First-principles data

crystal  space group  case  functional  remark  result  experiment
C16H6Cl2N4  P2_1/c  at 6 GPa  DSH  -  computed smallest direct gap 2.775 eV  -
TiSi2O6  C2  +2.4% uniaxial strain along [010]  HSE06  -  computed bandgap 6.0 eV  -
Mg3PN3  P63/mmc  -  PBEsol  without LO-TO splitting  top zone-centre optical mode 988 cm-1  -
Y2AuMg  Fm-3m  -1% biaxial strain in the (111) plane  PET-OMat-S (machine-learned potential)  -  energy relative to the unstrained structure 1.744 meV per atom; average in-plane stress (tensile positive) -1.116 GPa  -
HgSb2SeSCl2  Cm  -  HSE06  -  cell volume per atom 31 A^3/atom  -
monoclinic aluminum niobate  -  -1.6% uniaxial strain along [010]  r²SCAN  -  computed smallest direct gap 4.295 eV  -
Ni2Se3  R-3m  at 4.5 GPa  rev-vdW-DF2  -  mean density of states in a window of roughly ±0.2 eV centred on EF 0.426 states/eV per atom  -
SbSeCl  P63mc  -  HSE06+D3  -  computed bandgap 1.6 eV  -
C22H14N2  P21/c  -  HSE06+D3(BJ)  without LO-TO splitting  top zone-centre optical mode 3618 cm-1  -
PdAu2In6  C2/c  -  PET-OMat-S (machine-learned potential)  -  K0 59 GPa  -
V3Mn2ReCo3Pt3  P-1  -0.75% biaxial strain in the (100) plane  PET-OMat-S (machine-learned potential)  -  cell volume per atom 13 A^3/atom  -
C5H5Br3GaN  P2_1/c  -  rVV10  -  cell volume per atom 16 A^3/atom  volume 16.45 Å³/atom (123 K, diffraction)